Crystal	Space group	System	measured	Theory	Remark	Result
zinc-blende ZnSe	F-43m	-	band gap 2.7 eV (bulk)	vdW-DF-C09	-	calculated band gap 1.40 eV
β-GaS	P63/mmc	+1% biaxial strain in the (0001) plane	unstrained GaS (P63/mmc): volume 21.57 Å³/atom (diffraction)	MACE-MPA-0+D3(BJ) (machine-learned potential)	-	atomic volume 22.5 Å³ per atom
VZr2C	P63/mmc	-	-	SevenNet-0 (machine-learned potential)	-	c44 20.58 GPa
CaCdMg2Se4	Cm	(001) in-plane biaxial strain of +3%, no out-of-plane cell relaxation	-	r2SCAN	-	calculated minimum direct energy gap 2.269 eV
B2NP	P-6m2	-	-	LDA	-	lowest ω_opt(Γ) (< 0 if imaginary) -239.1 cm^-1
α-NaOH	Cmcm	-1% uniaxial strain along [100]	-	revPBE+D3(BJ)	doubtful	mh* (harmonic average over directions) 2.373 m_0
Cd4S3Se	Pm	-	-	LDA	-	electron effective mass 0.10 m_0
Ba2CaAs2	Cmc21	+3.6% biaxial strain in the (001) plane	-	PET-MAD-S 1.6 (machine-learned potential)	-	energy relative to the unstrained structure 15.86 meV/atom; mean in-plane stress σ∥ (positive = tensile) 1.853 GPa
rutile-type vanadium(II) fluoride	-	-0.5% biaxial strain parallel to (001)	-	PBE+U	without LO-TO splitting	top zone-centre optical mode 472 cm^-1
B3NP2	Imm2	-	-	PBEsol	-	lowest ω_opt(Γ) (< 0 if imaginary) 286.5 cm^-1
Al2InSc3N6	P4mm	-	-	PBEsol	doubtful: it includes the strain energy of another functional's geometry	formation energy -1.34 eV atom⁻¹
Ti3Mg2O8	P63mc	+1.5% uniaxial strain parallel to [0001]	-	PBEsol	-	a-axis lattice constant 5.887 angstrom; unit-cell edge length c 9.495 angstrom; crystal density 3.731 g/cm3; average nearest-neighbor distance 1.949 angstrom; min. Mg–1NN distance 1.960 angstrom; longest Mg–X distance (X = first-shell neighbor) 2.120 angstrom
scandium fluoride (ScF3)	R-3c	-	ScF3 (Pm-3m): volume 16.15 Å³/atom (300 K, diffraction)	r2SCAN	doubtful	atomic volume 16.4 Å³ per atom
ZnInOsTa	P4mm	8 GPa	-	PET-OMAD-S (machine-learned potential)	-	atomic volume 15.5 Å³ per atom
BaBrI	F-43m	4 GPa	BaBrI (Pnma) at ambient pressure: band gap 5.58 eV (measured exciton peak)	GW (G₀W₀@PBEsol)	-	calculated minimum direct energy gap 5.753 eV
Bi2LiKO6	R3	-	-	PBEsol	-	electron effective mass 0.97 m_0
FeMn	P4/mmm	(100) in-plane biaxial strain of -4.5%, no out-of-plane cell relaxation	-	LDA	doubtful; without LO-TO splitting	top zone-centre optical mode 261 cm^-1
CoIr7Sc4	C2/m	-	-	r2SCAN	-	density of electronic states g(E) within roughly 0.4 eV on either side of the Fermi level 0.772 states/eV per atom
PbZrBa2O6	P4/mmm	using the Ba2TiPbO6 cell parameters	-	PBE	-	calculated minimum direct energy gap 1.173 eV
beta-PdBi	-	+1% uniaxial strain parallel to [100]	-	PBE	-	density of electronic states g(E) within roughly 0.4 eV on either side of the Fermi level 0.471 states/eV per atom; energy relative to the unstrained structure 0.313 meV/atom; applied uniaxial stress (σ > 0 for tension) 0.421 GPa
rhombohedral antimony	-	-2% biaxial strain parallel to (0001)	-	PBE	-	lowest ω_opt(Γ) (< 0 if imaginary) 112.7 cm^-1
MnNiAl	P63/mmc	+2% uniaxial strain along [1-100]	-	revPBE	-	density of electronic states g(E) within roughly 0.2 eV on either side of the Fermi level 0.645 states/eV per atom; spin polarization ratio near the Fermi energy -41.51 %; maximum local spin moment 3.020 Bohr magnetons
Pb3PtP2	P1	-	-	PBE	-	formation energy 0.00 eV atom⁻¹
MoGeSi	P4/mmm	-	-	PBEsol	-	formation energy -0.40 eV atom⁻¹
NiTiCa2O6	P4/mmm	-	-	PBEsol	-	formation energy -2.43 eV atom⁻¹
VTaN2	P-6	-	-	PET-OMAD-S (machine-learned potential)	-	lowest ω_opt(Γ) (< 0 if imaginary) 167.6 cm^-1
ScLiN2Br2	P21/c	-	-	PBEsol	-	atomic volume 22.5 Å³ per atom
InB2Sb3	P3m1	at 1.5 GPa	-	r2SCAN	-	crystal density 6.172 g/cm3; average nearest-neighbor distance 2.367 angstrom; average distance from the B site to its 4 nearest neighbors 2.233 angstrom
Ge2Sn5C5	Cm	-	-	r2SCAN	doubtful: it includes the strain energy of another functional's geometry	formation energy 0.86 eV atom⁻¹
In3Ga2AlP6	C222	on the lattice of In3Ga2AlAs6	-	PBEsol	-	θD^el 345.4 K
VTiHfN3	P-3m1	P-3m1 configuration, 33% heteroatomic pairs	-	r2SCAN	-	crystal density 8.881 g/cm3; average nearest-neighbor distance 2.136 angstrom; a-axis lattice constant 3.066 angstrom; unit-cell edge length c 14.67 angstrom
SnZrBa2O6	P4/mmm	-2% uniaxial strain parallel to [110]	-	PBEsol	-	a-axis lattice constant 5.810 angstrom; unit-cell edge length c 4.189 angstrom; crystal density 6.819 g/cm3; average nearest-neighbor distance 2.224 angstrom; min. Zr–1NN distance 2.039 angstrom; longest Zr–X distance (X = first-shell neighbor) 2.094 angstrom